## Cd₂Si₂AsP₃ in #5
DFT-HSE06 results
calculated smallest direct band-gap energy E_g,dir: 1.88 eV
bandgap calculated with spin–orbit coupling (SOC): 1.87 eV

## tetragonal dysprosium orthoniobate
DFT-HSE06 results
remark: 4f levels left out
calculated smallest direct band-gap energy E_g,dir: 5.63 eV
experiment: DyNbO4 (monoclinic fergusonite, C2/c): band gap = 4.9 eV (powder, 300 K, diffuse reflectance)

## Ba3ZnO4 in Pnma
DFT-HSE06 results
calculated smallest direct band-gap energy E_g,dir: 3.79 eV

## SnMgAsP in #9
DFT-r2SCAN results
calculated smallest direct band-gap energy E_g,dir: 1.34 eV

## chalcopyrite copper gallium selenide
r2SCANh results
calculated smallest direct band-gap energy E_g,dir: 1.27 eV
bandgap calculated with spin–orbit coupling (SOC): 1.23 eV
density: 5.56 g/cm³
decomposition energy (negative if stable): -69 meV per atom
experiment: band gap = 1.7 eV (chalcopyrite, direct), band gap = 1.7 eV (chalcopyrite), density = 5.57 g/cm³ (chalcopyrite, X-ray density, X-ray diffraction)

## Ag2ZnSiO4 in Pc
DFT-HSE06 results
calculated smallest direct band-gap energy E_g,dir: 2.33 eV
bandgap calculated with spin–orbit coupling (SOC): 2.18 eV

## ordered In₁.₅Ga₀.₅O₃ in #148
DFT-HSE06 results
calculated smallest direct band-gap energy E_g,dir: 3.12 eV
bandgap calculated with spin–orbit coupling (SOC): 3.03 eV
density: 6.97 g/cm³
decomposition energy (negative if stable): 26 meV per atom

## KInTe2 in I4/mcm
r2SCANh results
calculated smallest direct band-gap energy E_g,dir: 2.12 eV
bandgap calculated with spin–orbit coupling (SOC): 1.73 eV
density: 4.84 g/cm³
decomposition energy (negative if stable): -76 meV per atom

## InCs₆As₃ in #11
DFT-HSE06 results
calculated smallest direct band-gap energy E_g,dir: 1.27 eV
bandgap calculated with spin–orbit coupling (SOC): 1.23 eV

## sodium yttrium bromide in #14
DFT-HSE06 results
calculated smallest direct band-gap energy E_g,dir: 5.54 eV

## Sn₂K₄Si₃O₁₂ in #167
PBE0 results
calculated smallest direct band-gap energy E_g,dir: 5.68 eV
density: 3.95 g/cm³

## GaSiO₃ in #88
DFT-HSE06 results
calculated smallest direct band-gap energy E_g,dir: 4.62 eV